Q: What does GGA-PBEsol give for tetragonal hafnium dioxide ((110) plane strained biaxially by -1.5%)?
A: The cell volume per atom is 10.6 Å^3/atom.
When unstrained HfO2 (P21/c) is measured, the volume is 11.53 Å³/atom (diffraction).

Task: estimate the GGA-PBEsol result for zinc-blende ZnSe [F4̄3m].
Answer: cell volume per atom 22.4 Å^3/atom
In experiments on it, the volume is 22.55 Å³/atom (diffraction).

Task: estimate the GGA-PBEsol result for SrS2 [I4/mcm] (at 4.5 GPa).
Answer: cell volume per atom 21.5 Å^3/atom

Task: estimate the PET-OMat-S (machine-learned potential) result for Mg₂Y₃Ag [P4/mmm].
Answer: cell volume per atom 26.2 Å^3/atom